DFT results

crystal & space group & theory & result & experimental value \\
\hline
C9H24Ga2N2 & #13 & r²SCAN+rVV10 & formation energy -0.13 eV atom⁻¹ & - \\
Ba2LuPaO6 & Fm-3m & r2SCAN meta-GGA & nearest-neighbour Pa–O distance 2.17 Å; nearest-neighbour Lu–O distance 2.19 Å; nearest-neighbour Ba–O distance 3.08 Å & - \\
Ca9HIn4 & #87 & r2SCAN meta-GGA & formation energy -0.47 eV atom⁻¹ & - \\
CrGa3Ru4 & #139 & r2SCAN meta-GGA & unscreened Drude ħω_p 4.86 eV; lowest unscreened intraband plasma energy over electric-field directions 4.19 eV; lowest-energy plasmon 19.88 eV; solar-weighted absorptance of an optically thick sample 43 %; visible light transmittance of a 10 nm film 23 %; hyperbolic bandwidth 0.00 eV & - \\
Ac2AgS6U & #146 & r²SCAN+rVV10 & calculated energy gap 1.36 eV & - \\
Sc(NH3)Cl3 & P-1 & r²SCAN+rVV10 & ΔE_hull 0.0 meV/atom; cohesive energy E_c 4.01 eV atom⁻¹; volumetric mass density 2.11 g/cm^3 & - \\
FeGeMn & #62 & r2SCAN meta-GGA & free-carrier plasma frequency 3.72 eV; root-mean-square Fermi velocity 3.76 ×10⁵ m/s; ρ·λ 15.2 ×10⁻¹⁶ Ω m²; smallest principal plasma frequency 3.47 eV; max. plasma freq. 4.01 eV; resistivity–mean free path product along the best axis 14.7 ×10⁻¹⁶ Ω m² & - \\
AgBi4F13 & #82 & GW (G0W0 from r²SCAN) & calculated energy gap 6.97 eV & - \\
Ra3Si6O9N4 & P3 & r2SCAN meta-GGA & electron density-of-states effective mass 0.38 m₀; effective density of states in the conduction band at 300 K 5.9e+18 per cm³; splitting between the lowest and second-lowest conduction bands 1.51 eV; hole effective mass 6.3 m₀; hole density-of-states effective mass 11 m₀; effective density of states in the valence band at 300 K 9.2e+20 per cm³ & - \\
Br8RbTi2 & #2 & r²SCAN+U+rVV10 & Ti magnetic moment 0.48 Bohr magnetons & - \\
Li3Y2ScSe6 & C2/m & HSE06 hybrid DFT & calculated energy gap 2.30 eV & - \\
AlHfIrZn & #216 & HSE06 hybrid DFT & calculated minimum direct energy gap 1.20 eV; calculated E_g (with SOC) 0.43 eV; calculated lowest direct energy gap with spin–orbit effects 1.17 eV & - \\
BrClHg2P & #12 & r²SCAN+rVV10 & occupation n_5d per Hg atom 9.9; mean energy of the filled mercury 5d states measured from the valence band edge -6.36 eV; occupation n_3p per P atom 3.8; mean energy of the filled phosphorus 3p states measured from the valence band edge -3.71 eV; occupation n_4p per Br atom 5.7; mean energy of the filled bromine 4p states measured from the valence band edge -1.78 eV & - \\
C6H4AgNO2 & P21/c & r²SCAN+rVV10 & atomic volume 10.0 Å³/atom & volume 10.17 Å³/atom (110 K, diffraction) \\
AlCrAsO6 & P-31c & r²SCAN+U & hyperbolic bandwidth 0.19 eV; average interband dielectric loss factor ε″ over the 800–2500 nm band 3.3 & - \\
BiSn2Te3Y6 & #12 & r²SCAN+rVV10 & average Y Bader charge 1.69 e; average Sn Bader charge -2.01 e; average Bi Bader charge -1.74 e; average Te Bader charge -1.46 e & - \\